Q: What does DFT (LDA) give for neutral V<sub>C</sub> in wurtzite CSi (C-rich chemical potentials, 36 atoms per supercell, biaxial ε<sub>∥</sub> = +1.5% in (0001)) (remark: doubtful: it includes the strain energy of another functional's geometry)?
A: The E<sub>form</sub> is 4.75 eV.

Q: What does DFT (LDA) give for the (001) face of O<sub>4</sub>TiZr (space group C2/m) (film thickness 7.2 Å)?
A: The computed min. direct gap is 2.983 eV.
Measurements on bulk O4TiZr (alloy, Pbcn) find a band gap of 3.65 eV (diffuse reflectance at room temperature).

Q: What does DFT (r2SCAN) give for Hf<sub>2</sub>O<sub>8</sub>TiZr (space group C222)?
A: The computed VBM–CBM gap is 3.36 eV.

Task: estimate the PBE0 result for In2PAs (space group P3m1).
Answer: computed widest band gap in the vicinity of the Fermi level 1.378 eV and computed HOMO-LUMO energy gap ΔE<sub>HL</sub> 1.378 eV

Q: What does DFT (LDA) give for Ta2W2Se7Te (space group Cm)?
A: The E<sub>f</sub> is -0.62 eV per atom.

Task: estimate the DFT (LDA) result for neutral V<sub>Al</sub> in AlN<sub>2</sub>Sc (space group P4/mmm) (periodic cell with 32 atoms).
Answer: computed widest band gap in the vicinity of the Fermi level 0.548 eV and computed HOMO-LUMO energy gap ΔE<sub>HL</sub> 0.000 eV

Q: What does DFT-PBE give for HfZrSiGeO8 (space group I-4m2)?
A: The atomic volume is 11.6 Å3/atom.

Q: What does PBEsol0 give for neutral V<sub>I</sub> (site 2 of 2) in I<sub>3</sub>PbTl (space group Cmcm) (periodic cell with 30 atoms)?
A: The computed HOMO-LUMO energy gap ΔE<sub>HL</sub> is 1.435 eV, the total spin magnetic moment of the cell is 1 Bohr magnetons and the max. atomic spin moment m<sub>s</sub> is 0.249 Bohr magnetons.

Q: What does DFT-PBEsol give for layered LiO<sub>2</sub>Ti (space group R-3m)?
A: The length of lattice vector a is 2.878 Å and the lattice parameter c is 14.81 Å.

Q: What does DFT (r2SCAN) give for the (11-20) surface of wurtzite CdS (space group P63mc) (4.2 Å film)?
A: The valence band maximum below the vacuum level is 6.40 eV.
Experiment gives CdS (P63mc) an ionisation energy of 7.26 eV (photoemission).

Q: What does DFT-PBEsol give for AgO<sub>3</sub>RbTi (space group C2/c)?
A: The highest Γ-point phonon frequency of the simulation cell is 795.1 cm^-1.

Task: estimate the revPBE result for a two-dimensional crystal of Mo<sub>2</sub>SSe<sub>3</sub>Te<sub>4</sub>W<sub>2</sub> (remark: doubtful: it includes the strain energy of another functional's geometry).
Answer: mixing energy relative to isostructural WMoS<sub>2</sub>Te<sub>2</sub> and WMoSe<sub>2</sub>Te<sub>2</sub> sheets -1.120 meV atom⁻¹

Q: What does PET-OMat-S (machine-learned potential) give for the (11-20) face of Hg<sub>2</sub>Th (space group P6<sub>3</sub>/mmc) (film thickness 9.7 Å)?
A: The surface energy σ is 0.93 J m⁻².

Q: What does DFT (LDA) give for BaO<sub>9</sub>Sr<sub>2</sub>Ti<sub>3</sub> (space group P3m1)?
A: The computed VBM–CBM gap is 2.17 eV.

Q: What does MACE-MPA-0 (machine-learned potential) give for the (110) face of face-centered cubic Pt (film thickness 12.6 Å)?
A: The surface energy σ is 2.07 J m⁻².
As measured, Pt (Fm-3m) has a mean surface energy of 2.28 J/m² (at the melting point).

Task: estimate the DFT-PBE result for P<sub>Se</sub> in BaMgSe<sub>2</sub> (space group R-3m) (1/14 substitution).
Answer: substitution energy E<sub>sub</sub> 2.65 eV